With PET-OMAD-S (machine-learned potential), we obtain for Mo2SiGe (Pmmm) a volume per atom of 14.6 Å^3/atom.
Calculations on Rb2AuCuSe2 (C2/m) with PBEsol yield a low-frequency dielectric constant of 8.6.
Calculations on ZrWCoSi2 (I-4m2) (+3% biaxial strain in the (110) plane, other dimensions held) with SevenNet-l3i5 (machine-learned potential) yield a strain energy per atom of 33.12 meV atom⁻¹ and an average of the two in-plane principal stresses (tension taken as positive) of 10.57 GPa.
Calculations on SrRuRhSi2 (I-4m2) with r2SCAN yield a formation energy of -0.88 eV per atom.
With PBEsol, we obtain for Sb2SO6 (C2/c) a low-frequency dielectric constant of 19.5.
Calculations on Ta8ZrNb3 (C2/m) with PBEsol yield a volume per atom of 17.9 Å^3/atom.
Calculations on alpha-PtO2 (P6_3mc) (+2% biaxial strain in the (0001) plane) with B3LYP yield a calculated band gap of 2.92 eV. When PtO2 (P-3m1) is measured, the band gap is 1.3 eV (film, optical).
Calculations on Y3AuAl3Si2 (P-62m) with r2SCAN yield a formation energy of -0.76 eV per atom.
With HSE06, we obtain for Zn4SSeTe2 (I-42m) a calculated band gap of 1.95 eV.
Calculations on YPt2Zn (P4/mmm) with AM05 yield a volume per atom of 16.9 Å^3/atom.
With LC-ωPBE, we obtain for GaBP2 (P-4m2) (at 8 GPa) a calculated smallest direct gap of 5.887 eV.
Calculations on LaYO3 (P6_3/mmc) with PBEsol yield a formation energy of -3.53 eV per atom.
Calculations on TaP2 (P-1) with r2SCAN yield a shear modulus (VRH average) of 122.8 GPa, a VRH Young's modulus of 297.6 GPa, a maximum zone-centre vibrational frequency of the computational cell of 457.4 cm^-1, a Poisson's ratio (Hill) of 0.212, a speed of sound (longitudinal, polycrystalline) of 6.313 km s⁻¹ and a polycrystalline transverse sound velocity of 3.815 km s⁻¹.
With PET-OMat-S (machine-learned potential), we obtain for CrMoSi3C5 (R3m) a formation energy of 0.15 eV per atom.
Calculations on HfTa2C2 (C2/m) with LDA yield a DOS near EF (about ±0.4 eV) of 0.315 states/eV per atom.
With PBEsol, we obtain for YAlV2O8 (I-4) (remark: doubtful) a conduction-band effective mass of 3.16 m0.
Calculations on Ga3AlP4 (P-4m2) (+0.75% biaxial strain in the (001) plane) with SevenNet-0 (machine-learned potential) yield a strain energy per atom of 0.696 meV atom⁻¹ and an average of the two in-plane principal stresses (tension taken as positive) of 0.704 GPa.
Calculations on SrCa2Ga (P4/mmm) with PBEsol (remark: without LO-TO splitting) yield a highest optical phonon frequency at Γ of 171 cm^-1.
Calculations on CdTi2Mo (P4/mmm) (on the lattice of MgTi2Mo) with r2SCAN yield a ρ0λ along c of 12.16 10⁻¹⁶ Ω m².
Calculations on Mg2SeTe (P4/mmm) with PBEsol (remark: doubtful) yield an average high-frequency dielectric constant of 7.934 and an orientationally averaged refractive index in the long-wavelength limit of 2.817.
Calculations on Y2MnRe3Al4C2 (Fmmm) (on the lattice of Y2MnFe3Al4C2) with rMS-RPBEl yield a net magnetic moment μ of 0.12 μB/atom.
Calculations on LaHg3Al (I4mm) (+0.5% biaxial strain in the (001) plane) with HSEsol yield a DOS near EF (about ±0.2 eV) of 0.328 states/eV per atom.
Calculations on SnPbGe2Te6 (P312) (+1% biaxial strain in the (0001) plane, other dimensions held) with HSE12s+SOC yield a DOS near EF (about ±0.2 eV) of 0.210 states/eV per atom.
Calculations on Co2Ni3Ag (P4/mmm) (+1.5% biaxial strain in the (001) plane) with HSE06 (remark: doubtful: the cell isn't fully relaxed) yield a DOS near EF (about ±0.2 eV) of 0.309 states/eV per atom, a spin polarization near EF of -25.32 %, a largest local magnetic moment (spin contribution) of 1.997 μB and an average of the two in-plane principal stresses (tension taken as positive) of -0.927 GPa.
Calculations on ScNi2Ge2 (I4/mmm) (on the lattice of ScNi2Si2) with SevenNet-0 (machine-learned potential) yield a softest optical mode frequency at q = 0 (negative if unstable) of 78.92 cm^-1.
With HSE06, we obtain for Cu4SnGeS6 (Cm) (+1% biaxial strain in the (100) plane) a calculated smallest direct gap of 0.702 eV, a strain energy per atom of 1.713 meV atom⁻¹ and an average of the two in-plane principal stresses (tension taken as positive) of 1.398 GPa.
Calculations on GaAl2P2As (P3m1) (+2% uniaxial strain along [11-20]) with rSCAN yield a volume per atom of 21.5 Å^3/atom.
Calculations on NbGa (Cmcm) (-1% biaxial strain in the (010) plane) with TM yield a volume per atom of 16.1 Å^3/atom.
Calculations on Ba2AgSi (R3m) with HSE06 yield an elastic constant C13 of 2.96 GPa, an elastic constant C33 of 20.62 GPa, an elastic constant C44 of 1.17 GPa and a Poisson's ratio (Hill) of 0.301.
With HSE06, we obtain for Mg2Hg3Te5 (I-4m2) a calculated band gap of 1.05 eV.
With SG4, we obtain for GeSi6C (P3m1) a DOS near EF (about ±0.2 eV) of 0.115 states/eV per atom.
Calculations on Cs3RbAu2P2 (Pm) with PET-MAD-S 1.6 (machine-learned potential) yield a formation energy of -0.57 eV per atom.